DFT results

At the PBEsol level, RhNaO2 (#166) shows a volume of 13.3 Å³ per atom. According to PBE, Al4Ga2AsPSb4 (#156) (-0.8% biaxial strain in the (0001) plane) has a volume of 27.0 Å³ per atom. At the PBE level, CuLaSbCl (#160) shows a volume of 38.0 Å³ per atom. At the LDA level, NaCl-type sodium iodide shows a volume of 30.8 Å³ per atom. Experiment gives it a volume of 33.90 Å³/atom (diffraction). At the SevenNet-l3i5 (machine-learned potential) level, Al2LuYO6 (#14) shows a volume of 12.2 Å³ per atom. According to PBEsol, Ga7P3Sb4 (#160) has a volume of 24.8 Å³ per atom. At the PET-OMat-S (machine-learned potential) level, L1₀-ordered AuAg (+2% uniaxial strain along [100]) shows a volume of 17.9 Å³ per atom. At the PBEsol level, L12 Pd3Sn (Pm-3m) shows a volume of 15.7 Å³ per atom. In the lab, Pd3Sn (Pm-3m) shows a volume of 15.61 Å³/atom (diffraction). At the PBEsol level, TiCo (#221) shows a volume of 12.7 Å³ per atom. According to PBE+D3(BJ), Mg2AsI (#160) (+3% biaxial strain in the (0001) plane) has a volume of 32.0 Å³ per atom. According to GFN1-xTB (tight binding), CoNiSi4 (P4/mmm) (-3.6% biaxial strain in the (001) plane) has a volume of 14.2 Å³ per atom. According to PBE, In2GaAlO6 (R3) (at 2.5 GPa) has a volume of 10.8 Å³ per atom.